{"compound": "Pt", "observed": "volume = 15.09 Å³/atom (diffraction)", "method": "r2SCAN", "volume [Å³ per atom]": 15}
{"compound": "Hf2SnSiO8", "space_group": "I-4m2", "system": "+1.2% uniaxial strain along [110]", "method": "r2SCAN", "volume [Å³ per atom]": 12}
{"compound": "FeCo2Ni", "space_group": "Pmm2, No. 25", "method": "PET-OMat-S (machine-learned potential)", "volume [Å³ per atom]": 11}
{"compound": "CuMgO2", "space_group": "P-6m2, No. 187", "method": "LDA", "volume [Å³ per atom]": 10}